DFT results

With r²SCAN, we obtain for trigonal Sr₂Ni₂Cu₂SiGe (P3m1) (2 + 2 superlattice) (remark: doubtful: differences from other cells or methods may come from unequal k-meshes, smearings or other settings) a D(E) averaged from about 0.4 eV below to about 0.4 eV above EF of 0.455 states/eV per atom. With r²SCAN, we obtain for cubic intermetallic W₃Pb (Pm3̄n) an E_form of 0.8 eV/atom. With MACE-MPA-0 (machine-learned potential), we obtain for BaSrCuO3 (Pmmn) (2 + 2 superlattice) an atomic volume of 16 Å3/atom. With PET-OMat-S (machine-learned potential), we obtain for monoclinic intermetallic Ba₄Cu₃Ag₃ (P2₁/m) (2 + 2 superlattice) a bulk modulus B of 25 GPa. With GGA-PBEsol, we obtain for monoclinic Ca₂Sn₄Se₃S₃ (P2/c) (2 + 2 superlattice) an atomic volume of 25 Å3/atom. Calculations on orthorhombic Rb₂MnBr₂Cl₂ (Cmm2) (2 + 2 superlattice) with LDA (remark: not the ground state) yield a net magnetization of 0.7 μ_B/atom. With HSE, we obtain for tetragonal Zr₂Mn₂Co₂SnPb (P4̄m2) (1 + 1 superlattice) (remark: not the ground state; doubtful: the cells may be in different spin or electronic states, so their differences needn't come from the stated change) a net magnetization of 1.2 μ_B/atom. With GGA-PBEsol, we obtain for monoclinic titanium vanadium boride (TiVB₂) (C2/m) (4 + 4 superlattice) a D(E) averaged from about 0.4 eV below to about 0.4 eV above EF of 0.454 states/eV per atom. Calculations on tetragonal intermetallic Hf₄Fe₃Ir (P4/mmm) with r²SCAN yield an atomic volume of 16 Å3/atom. Calculations on monoclinic intermetallic Ni₂GaSnAl (P2/c) (2 + 2 superlattice) with r2SCAN-L (remark: doubtful: it includes the strain energy of another functional's geometry) yield an E_form of -0.3 eV/atom. Calculations on Cd2SeS (P3m1) (2 + 2 superlattice) with PET-OMAD-S (machine-learned potential) yield a polycrystalline shear modulus in the Voigt-Reuss-Hill approximation of 15.71 GPa, a Young's modulus (Voigt–Reuss–Hill average) of 43.03 GPa, a Poisson's ratio (Hill) of 0.370, an aggregate compressional wave velocity VP of 3.793 km s⁻¹, a polycrystalline transverse sound velocity of 1.725 km s⁻¹ and a ΘD (elastic) of 194.4 K. As measured, SrTiO3 (Pm-3m) has a volume of 11.85 Å³/atom (diffraction). Calculations on cubic SrTiO₃ (Pm3̄m) with r²SCAN yield an atomic volume of 12 Å3/atom. Calculations on tetragonal Ga₂Se₂S (I4₁md) with AM05 yield a hole conductivity effective mass (directional harmonic mean) of 0.416 m_e. With r²SCAN, we obtain for orthorhombic Cr₂HfZrTa₂C₆ (Pmn2₁) (2 + 2 superlattice) (remark: not the ground state; doubtful: it includes the strain energy of another functional's geometry) an E_form of -0.6 eV/atom. Measurements on InAs (F-43m) find a volume of 27.79 Å³/atom (diffraction). Calculations on B1 InAs with vdW-DF-cx yield an atomic volume of 23 Å3/atom. Calculations on orthorhombic TbYCuInC (Pmm2) (2 + 2 superlattice) with SevenNet-0 (machine-learned potential) yield an E_form of -0.3 eV/atom. With PET-MAD-S 1.6 (machine-learned potential), we obtain for SrInBi2 (P4/mmm) an atomic volume of 31 Å3/atom. Calculations on Mo3W3Ge2 (R-3) (2 + 2 superlattice) with PET-MAD-S 1.6 (machine-learned potential) yield an E_form of 0.0 eV/atom. With HISS, we obtain for orthorhombic CaLaCu₂Si₂Ge₂ (Amm2) (1 + 1 superlattice) a calculated band-gap energy of 0.0 eV. Calculations on tetragonal ytterbium europium bismuth oxide (Yb₂Eu₂Bi₂O) (I4/mmm) (1 + 1 superlattice) with r²SCAN (remark: 4f moments left out) yield a D(E) averaged from about 0.4 eV below to about 0.4 eV above EF of 1.499 states/eV per atom, a spin polarization ratio near the Fermi energy of 99.05 % and a maximum spin magnetic moment on a single atom of 6.564 μ_B. With MACE-MPA-0 (machine-learned potential), we obtain for trigonal manganese cadmium selenide (MnCdSe₂) (P3̄m1) (1 + 1 superlattice) a bulk modulus B of 64 GPa. Calculations on InAl2GaAsPSb2 (P1) (1 + 1 superlattice) with PET-OMat-S (machine-learned potential) yield a bulk modulus B of 55 GPa. Calculations on hexagonal palladium platinum germanide (PdPtGe) (P6₃mc) with GGA-PBEsol yield an atomic volume of 16 Å3/atom. With r²SCAN, we obtain for HfSnPb (C2/m) (2 + 2 superlattice) an atomic volume of 24 Å3/atom.